Calculated properties

With GGA-PBEsol, we obtain for the (110) surface of MoPd8 in I4/mmm (5.8 Å film) a computed energy band gap of 0.00 eV.

With r²SCAN, we obtain for the (001) face of monoclinic YSc₂Te₄ in C2/m, No. 12 (19.2 Å thick film) a vacuum work function of 4.69 eV.

With HISS+SOC, we obtain for a (100) film of SrAu2Al2 (about 9 Å thick (on the ordered crystal's own axes), with Ga for the outermost Al) a computed energy band gap of 0.00 eV.

Calculations on tetragonal Pt₅InBi in P4/mmm, No. 123 with r²SCAN yield a cell parameter a of 4.023 Å and a unit-cell parameter c of 7.861 Å.

Calculations on the (112̄0) face of trigonal ordered Sr₀.₅Ca₀.₅AuZn in P3̄m1, No. 164 (11.3 Å thick film) with HSE yield a vacuum work function of 3.30 eV.

With r²SCAN, we obtain for hexagonal Sc₂GeN in P6₃/mmc, No. 194 a mean atomic volume of 15.3 Å3/atom.

Calculations on the (112̄0) face of rhombohedral scandium(II) oxide in R3̄m, No. 166 (8.2 Å thick film) with N12 yield a vacuum work function of 2.51 eV.

Calculations on the (010) face of monoclinic PbSn₅Se₆ in C2/m, No. 12 (6.3 Å thick film) with HSEsol+SOC (remark: doubtful: it includes the strain energy of another functional's geometry) yield a surface formation energy of 0.61 J m⁻².

With HSE, we obtain for orthorhombic ordered InP₀.₂As₀.₈ in Imm2, No. 44 a computed minimum direct band gap of 0.579 eV.

With BEEF-vdW, we obtain for monoclinic ordered Sc₂Ni₃Sn₀.₅Ge₁.₅ in Pm, No. 6 a computed energy band gap of 0.00 eV.

With PET-OMat-S+D3(BJ) (machine-learned potential), we obtain for orthorhombic ordered CsNa₀.₅Li₀.₅Te₀.₇₅Se₀.₂₅ in Fmm2, No. 42 a heat of formation of -1.08 eV per atom.

Calculations on the (112̄0) face of rhombohedral VPd₂Au in R3m, No. 160 (4.1 Å thick film) with GGA-PBEsol yield a vacuum work function of 4.73 eV.

Calculations on a neutral Pb vacancy in Cs2AgPbCl6 in I4/m (40-atom cell) with HSE12s (remark: doubtful: the average over energy may be far from the value at the Fermi level itself, and can even change the other way) yield a DOS near EF (about ±0.4 eV) of 0.118 states/eV per atom.

Calculations on a neutral Sb vacancy (site 1 of 6) in In5Ga2AsSb6 in Cm (42-atom cell, from the pure elements) with GAM (remark: doubtful: it includes the strain energy of another functional's geometry) yield an energy of formation of 1.07 eV.

With HSE, we obtain for the (111) face of L12 ytterbium trialuminide (9.7 Å thick film) a computed energy band gap of 0.00 eV. Experiment gives bulk YbAl3 (Pm-3m) a band gap of 0 eV (a metal, no gap).

With r2SCAN+rVV10, we obtain for a neutral missing aluminum atom (v_Al) (site 3 of 3) in tetragonal Zr₂NiAl₈ in P4/mmm, No. 123 (cell size N_atoms = 44) a DOS near EF (about ±0.4 eV) of 0.345 states/eV per atom.

With r²SCAN, we obtain for a cadmium atom occupying an antimony lattice site (Cd_Sb) in a sheet of Cu₂Sb₂S₅ (1 out of 8) (remark: doubtful: the cells may differ in a second way, such as a distortion that only some of them made, so their differences needn't come from the stated change) an energy of substitution of -0.05 eV.

With optB88-vdW, we obtain for a chlorine atom occupying a selenium lattice site (Cl_Se) in tetragonal Co₂AuSe₄ in I4₁/amd, No. 141 (1 out of 16) (remark: doubtful: it includes the strain energy of another functional's geometry) an energy of substitution of -0.39 eV.

With LDA, we obtain for orthorhombic Li₁₂As₂BiP in Imm2, No. 44 an enthalpy of mixing ΔH_mix from the P6̄m2 end members Li₆AsBi and Li₆AsP of 4.028 meV per atom.

Calculations on a two-dimensional (2D) nanosheet of monoclinic HfSSe in P2₁/m, No. 11 (1L nanosheet) with LDA yield a conduction band minimum below the vacuum level of 5.34 eV.

Calculations on the (110) face of cubic MgPtPdGe in F4̄3m, No. 216 (8.8 Å thick film) with r2SCAN+rVV10 yield a DOS near EF (about ±0.2 eV) of 0.422 states/eV per atom.

With HSE, we obtain for the (110) face of orthorhombic Hf₃SiN in Cmcm, No. 63 (9.6 Å thick film) a vacuum work function of 3.65 eV.

With OFR2, we obtain for Lu2ZrTiO7 in Imma a hole conductivity effective mass (directional harmonic mean) of 1.136 m_0.

Calculations on tetragonal La₄In₂O in I4/mmm, No. 139 with GGA-PBEsol yield a computed energy band gap of 0.00 eV.

Calculations on the (112̄0) face of hexagonal Nb₄B₂SnAs in P6̄m2, No. 187 (6.6 Å thick film) with r²SCAN yield a surface formation energy of 2.55 J m⁻².

Calculations on Y6Al2N in Fm-3m with SCAN+rVV10 yield a DOS near EF (about ±0.2 eV) of 0.792 states/eV per atom.

Calculations on monoclinic SnGeZrF₈ in Cm, No. 8 with rev-vdW-DF2 yield a mass density of 3.951 g/cm³, a mean NN distance of 2.019 Å, a cell parameter a of 9.921 Å, a b-axis length of 7.501 Å, a unit-cell parameter c of 5.146 Å and a β angle of the conventional unit cell of 107.4 deg.

With HSE12+SOC, we obtain for the (110) face of tetragonal Al₂AsBi in I4̄2d, No. 122 (10.6 Å thick film) an IP of 5.01 eV.

Calculations on Mn substituting for Sc in ScAlO3 perovskite in Pnma (1 in 8) with PBEsol+U yield a total spin moment ms of the cell of 4 μB and a maximum spin magnetic moment on a single atom of 3.971 μB.

Calculations on the (112̄0) face of rhombohedral SrAgIn₂ in R3̄m, No. 166 (4.7 Å thick film) with HSE yield a computed energy band gap of 0.00 eV.

Calculations on a slab cut parallel to the (110) plane of Ba₂MgAu (ca. 8 Å thick, in the ordered crystal's own setting) with MGGAC yield a vacuum work function of 2.33 eV.

With r2SCAN+D3(BJ)-ATM, we obtain for the (101̄0) face of D019 WIr₃ in P6₃/mmc, No. 194 (9.5 Å thick film) a vacuum work function of 5.09 eV.